{"formula": "Pt2NiB3", "sg": "C2/m, No. 12", "xc": "r2SCAN+rVV10", "formation energy from the elements [eV per atom]": -0.16}
{"formula": "Mg2V2O7 (magnesium pyrovanadate)", "sg": "C2/m, No. 12", "xc": "DFT (r2SCAN)", "remark": "without LO-TO splitting", "highest-frequency Γ mode without LO–TO splitting [cm-1]": 932}
{"formula": "V2WZr", "sg": "Fm-3m, No. 225", "xc": "PBEsol+DMFT", "calculated E_gap [eV]": 0.00}
{"formula": "Au2PtBa3As3", "sg": "R32, No. 155", "xc": "OFR2", "D(E) averaged from about 0.4 eV below to about 0.4 eV above EF [states/eV per atom]": 0.261, "formation energy referenced to the P-6m2 phases of BaAuAs and BaPtAs [meV/atom]": -10.94}
{"formula": "InScY2N4", "sg": "Pmm2, No. 25", "case": "-1.2% uniaxial strain along [001]", "xc": "DFT-PBEsol", "volume [Å³ per atom]": 13.0}
{"formula": "ordered ZnS0.5Se0.5", "sg": "I-42d, No. 122", "case": "-0.5% biaxial strain in the (110) plane", "xc": "hybrid DFT (HSE06)", "lowest optical phonon frequency at Γ (imaginary shown as negative) [cm-1]": 79.95}
{"formula": "Ga3AlSb4", "sg": "P-43m", "case": "at 2 GPa", "xc": "DFT (r2SCAN)", "calculated E_gap [eV]": 0.78}
{"formula": "Au2KRbSe2", "sg": "Amm2, No. 38", "xc": "DFT (r2SCAN)", "average high-frequency dielectric constant": 4.484, "mean long-wavelength refractive index": 2.118}
{"formula": "strontium carbide-II", "sg": "C2/c, No. 15", "xc": "SevenNet-0 (machine-learned potential)", "volume [Å³ per atom]": 19.5, "measured": "volume = 19.25 Å³/atom (diffraction)"}
{"formula": "PO2", "sg": "Im-3, No. 204", "xc": "r2SCAN+D3(BJ)", "theoretical density [g/cc]": 2.393, "mean nearest-neighbor separation [Å]": 1.454, "lattice constant a [Å]": 8.064, "⟨d⟩ from the P site to its 2 NNs [Å]": 1.454, "measured": "P2O4 (phase not stated): density = 2.54 g/cm³ (molecular formula P4O8)"}
{"formula": "NBrCl", "sg": "P-1", "case": "+2.4% biaxial strain in the (100) plane", "xc": "GLLB-SC", "calculated E_gap [eV]": 3.46}
{"formula": "InZrLiCa", "sg": "F-43m, No. 216", "xc": "SevenNet-l3i5 (machine-learned potential)", "lowest optical phonon frequency at Γ (imaginary shown as negative) [cm-1]": 96.00}